DFT results

MACE-MPA-0 (machine-learned potential) gives NbZr2O6 (P-3m1) a bulk modulus B of 249 GPa.
PET-OMat-S (machine-learned potential) gives Ru3PtGeSi3 (Pm, monoclinic) a bulk modulus B of 196 GPa.
PET-MAD-S 1.6 (machine-learned potential) gives ordered Cd0.2Mg0.8S0.6Se0.4 (R3m, rhombohedral) a bulk modulus B of 54 GPa.
DFT-PBEsol predicts that cubic K3Bi (Fm-3m) has a bulk modulus B of 13 GPa.
SevenNet-0 (machine-learned potential) predicts that Al5NiCo4 (P4/m, tetragonal) has a bulk modulus B of 182 GPa.
Experimentally, MgAg (beta', Pm-3m) has a bulk modulus of 64.8 GPa (single crystal, 350 K, from single-crystal elastic constants). EAM (force field) predicts that MgAg (P3m1) has a bulk modulus B of 61 GPa.
SevenNet-l3i5 (machine-learned potential) predicts that Co3PdGeSi3 (Pm, monoclinic) has a bulk modulus B of 159 GPa.
PET-MAD-S 1.6 (machine-learned potential) gives ZrGeSi4N8 (R3m, rhombohedral) a bulk modulus B of 254 GPa.
SevenNet-l3i5 (machine-learned potential) predicts that ReTaAs3 (Cm) has a bulk modulus B of 114 GPa.
PET-OMat-S (machine-learned potential) gives AlNiPtCo (Pmmm, orthorhombic) a bulk modulus B of 180 GPa.
MACE-MPA-0 (machine-learned potential) predicts that RuCo2Si6 (P-3m1, trigonal) has a bulk modulus B of 173 GPa.
SevenNet-l3i5 (machine-learned potential) predicts that Mn2PtNi5 (P4/mmm) has a bulk modulus B of 176 GPa.
SevenNet-0 (machine-learned potential) gives NbMoN2 (Pmm2) a bulk modulus B of 284 GPa.
As measured, Cu (Fm-3m) has a bulk modulus of 137 GPa. DFT (LDA) gives copper (Cu) a bulk modulus B of 189 GPa.
PET-OMat-S (machine-learned potential) gives Co3RuNb2 (P6_3/mmc, hexagonal) a bulk modulus B of 219 GPa.
vdW-DF-cx predicts that GeZrO3 (Pm-3m, cubic) has a bulk modulus B of 168 GPa.